First-principles data

formula  space group  case  method  remark  result  measured
trigonal CoPdFe  P-3m1  -  MACE-MPA-0 (machine-learned potential)  -  arithmetic mean of the Voigt and Reuss shear moduli 65.50 GPa; modulus of elasticity (Hill average) 173.4 GPa; elastic stiffness c11 283.0 GPa; elastic stiffness c12 120.9 GPa; elastic stiffness c13 93.49 GPa; elastic stiffness c33 292.9 GPa  -
Cu2WS4 (copper tungsten sulfide)  -  2D slab, +4% uniaxial strain in its plane, at right angles to a shortest lattice vector  PET-OMat-S (machine-learned potential)  -  strain energy per atom 10.47 meV atom⁻¹; uniaxial stress as force per unit width (positive for tension) 1.889 N/m  -
triclinic TiVP4O14  P1  +2% biaxial strain in the (001) plane, other dimensions held  DFT-PBE  -  largest atomic spin magnetic moment 0.796 μ_B; strain energy per atom 4.953 meV atom⁻¹; direction-averaged in-plane stress σ_ip (positive for tension) 2.864 GPa  -
cubic Ba2HfZrO6  Fm-3m  -  PBE0  -  computed electronic band gap 5.64 eV  -
trigonal ZrWMo2N4  P-3m1  -1% biaxial strain in the (11-20) plane  DFT-PBE  -  computed electronic band gap 0.00 eV  -
AgLiClBr  P3m1  +1% biaxial strain in the (10-10) plane  DFT-PBE  -  computed minimum direct band gap 2.079 eV  -
tetragonal Zr2FeBiTe2  P-4m2  -  DFT (r2SCAN)  -  near-Fermi-level density of states (DOS, window half-width ≈ 0.2 eV) 0.519 states/eV per atom; spin polarization near the Fermi level -10.10 %; largest atomic spin magnetic moment 2.800 μ_B  -
orthorhombic HfVO4  Cmmm  -1.5% uniaxial strain along [001]  DFT-PBE  -  average volume per atom 11.3 Å^3/atom  -
rock salt zirconium(III) nitride  -  +2.4% biaxial strain in the (001) plane  DFT-PBEsol  -  near-Fermi-level density of states (DOS, window half-width ≈ 0.2 eV) 0.339 states/eV per atom; average electron speed at the Fermi level 9.869 10⁵ m/s; strain energy per atom 25.70 meV atom⁻¹; direction-averaged in-plane stress σ_ip (positive for tension) 13.50 GPa  -
Zn3As2  Ia-3  +1% biaxial strain in the (001) plane  PET-OMat-S (machine-learned potential)  -  average volume per atom 21.3 Å^3/atom  unstrained Zn3As2 (Pn-3m): volume 19.61 Å³/atom (diffraction)
monoclinic NiPd  C2/m  -  DFT (r2SCAN)  -  near-Fermi-level density of states (DOS, window half-width ≈ 0.2 eV) 1.103 states/eV per atom; average electron speed at the Fermi level 2.913 10⁵ m/s; spin polarization near the Fermi level -76.73 %; largest atomic spin magnetic moment 0.932 μ_B  -
monoclinic HfTiSi2  P21/m  -  DFT-PBE  -  total DOS at the Fermi energy 0.242 states/eV per atom  -
In2GaSeS3  P3m1  at 4.5 GPa  PBE+D3(BJ)  -  computed electronic band gap 0.00 eV  -
orthorhombic NbWV2O8  Imm2  -  DFT-PBEsol  -  length of lattice vector a 6.626 angstrom; b-axis lattice constant 6.662 angstrom; cell parameter along the c axis 5.805 angstrom; D_calc 6.566 g/cm³; average nearest-neighbor distance 1.950 angstrom  -
Sn2CSi5  Cmm2  -1.5% uniaxial strain along [010]  revPBE+D3(BJ)  -  strain energy per atom 1.971 meV atom⁻¹; axial stress under uniaxial loading (tensile positive) -2.027 GPa  -
hexagonal SrIn2P2  P63/mmc  -  RPBE  -  frequency of the lowest Γ-point optical mode (negative values denote imaginary frequencies) 33.20 cm^-1  -
hcp Y  P63/mmc  +2.4% biaxial strain in the (0001) plane  MEAM (force field)  without LO-TO splitting  highest Γ-point phonon frequency 135 cm^-1  -
tetragonal SrAg2Si2  I4/mmm  at 4 GPa  DFT (LDA)  -  near-Fermi-level density of states (DOS, window half-width ≈ 0.2 eV) 0.272 states/eV per atom  -
tetragonal HfZrC2  P4/mmm  -  LAK  -  average volume per atom 13.0 Å^3/atom  -
MgPbS2  R3m  -  DFT-PBE  -  D_calc 4.264 g/cm³; average nearest-neighbor distance 2.566 angstrom; length of lattice vector a 4.127 angstrom; cell parameter along the c axis 23.42 angstrom; average Pb-site bond length (4 nearest neighbors) 2.870 angstrom  -
tetragonal Ca5OSe4  I4/mmm  at 2 GPa  PET-OMat-S+D3(BJ) (machine-learned potential)  -  average volume per atom 22.6 Å^3/atom  -
triclinic Na2CoC2O6  P-1  -  PBE+U  -  ΔE_f -1.90 eV per atom  -
tetragonal La2SbF2Cl  P4mm  on the lattice of La2AsF2Cl  DFT-PBE  doubtful: the gap is so narrow that the bands may be crossed or inverted  computed electronic band gap 0.03 eV  -
cubic VNiSi  F-43m  -  HSEsol  -  largest atomic spin magnetic moment 1.099 μ_B  -